Calculated properties

Q: What does r²SCAN give for Al4SbAs3 in P21?
A: The volume is 22.5 Å³/atom.

Task: estimate the MS-B86bl result for BCT-zinc monoxide.
Answer: volume 12.8 Å³/atom
Experiment gives ZnO (P63mc) a volume of 11.80 Å³/atom (diffraction).

Task: estimate the PET-OMAD-S (machine-learned potential) result for Ba2Sb in Fm-3m.
Answer: volume 44.9 Å³/atom

Q: What does vdW-DF3-opt2 give for ordered Cs0.5RbNa1.5As in R-3m?
A: The volume is 36.9 Å³/atom.

Q: What does TM give for A15 Mo3Sn in Pm-3n?
A: The volume is 16.4 Å³/atom.

Task: estimate the HSE06+D3(BJ) result for silver antimony disulfide (AgSbS2) in Pnma.
Answer: volume 22.2 Å³/atom
Measurements on AgSbS2 (C2/c) find a volume of 23.17 Å³/atom (diffraction).

Q: What does PBEsol+D3(BJ) give for Sr6SnGeNF in F-43m?
A: The volume is 25.7 Å³/atom.

Task: estimate the PBEsol result for Mg4La2ZnHg3 in Amm2.
Answer: volume 24.1 Å³/atom

Q: What does PET-MAD-S 1.6 (machine-learned potential) give for LuZrZnCd in I4/mmm?
A: The volume is 21.3 Å³/atom.

Task: estimate the PBEsol result for SrZn2GeSi in Fmm2.
Answer: volume 19.1 Å³/atom

Task: estimate the AM05 result for MgAl in Pm-3m.
Answer: volume 19.0 Å³/atom

Q: What does LDA give for Sn4S5 in I4/m (biaxial ε∥ = +1.2%, (110) plane)?
A: The volume is 24.1 Å³/atom.

Task: estimate the HISS+SOC result for ordered GeS0.2Se0.2Te0.6 in Cm (biaxial ε∥ = +1%, (001) plane).
Answer: volume 26.2 Å³/atom

Q: What does SevenNet-0 (machine-learned potential) give for cadmium germanium diphosphide (CdGeP2) in P-4m2?
A: The volume is 23.2 Å³/atom.
When CdGeP2 (I-42d) is measured, the volume is 22.15 Å³/atom (diffraction).

Task: estimate the SevenNet-l3i5 (machine-learned potential) result for Nb4B2SnP in P-6m2.
Answer: volume 15.3 Å³/atom

Task: estimate the r²SCAN result for Mg2Zn2S3Se in Pm.
Answer: volume 21.9 Å³/atom

Q: What does r²SCAN give for VRh in Cmmm?
A: The volume is 13.4 Å³/atom.
In experiments on VRh (P4/mmm), the volume is 13.58 Å³/atom (diffraction).

Task: estimate the PBEsol+D3(BJ) result for Cu2Bi2O2SSe in P4mm (ε_[001] = -2.4%, uniaxial).
Answer: volume 15.5 Å³/atom

Task: estimate the LDA result for tantalum monoboride (TaB) in Cmcm.
Answer: volume 10.9 Å³/atom
Measurements on it find a volume of 11.21 Å³/atom (diffraction).

Task: estimate the MACE-MPA-0 (machine-learned potential) result for Fe2GaV in Fm-3m.
Answer: volume 12.0 Å³/atom

Q: What does r²SCAN give for MgPd5As in P4/mmm?
A: The volume is 15.7 Å³/atom.

Q: What does LDA give for InAl6P7 in Imm2?
A: The volume is 20.6 Å³/atom.

Task: estimate the PET-OMAD-S (machine-learned potential) result for Cd2Be3S3Se2 in Imm2.
Answer: volume 19.0 Å³/atom

Task: estimate the LDA result for CdMg2O3 in P-3m1.
Answer: volume 10.2 Å³/atom

Q: What does r²SCAN give for potassium azide (KN3) in P4/mmm?
A: The volume is 17.1 Å³/atom.
In experiments on KN3 (I4/mcm), the volume is 16.62 Å³/atom (diffraction).

Q: What does PBEsol give for K4H4TeS3 in P1?
A: The volume is 22.4 Å³/atom.

Task: estimate the r²SCAN result for ordered CuIn0.5Ga0.5S2 in I-4 (ε_[110] = -0.75%, uniaxial).
Answer: volume 19.8 Å³/atom

Task: estimate the MACE-MPA-0 (machine-learned potential) result for CsNaSe in P4/nmm.
Answer: volume 34.4 Å³/atom
Measurements on it find a volume of 33.56 Å³/atom (diffraction).

Task: estimate the SevenNet-l3i5 (machine-learned potential) result for Ti2N2O in C2/m.
Answer: volume 11.0 Å³/atom

Task: estimate the PET-MAD-S 1.6 (machine-learned potential) result for Rb2PbZnF6 in Fm-3m.
Answer: volume 17.4 Å³/atom

Q: What does r²SCAN give for Sr2Ag in Pnnm?
A: The volume is 43.6 Å³/atom.

Task: estimate the HSE06+D3 result for AuBr3 in P-1 (at 1.5 GPa).
Answer: volume 29.1 Å³/atom
In experiments on AuBr3 (P21/c) at ambient pressure, the volume is 30.66 Å³/atom (diffraction).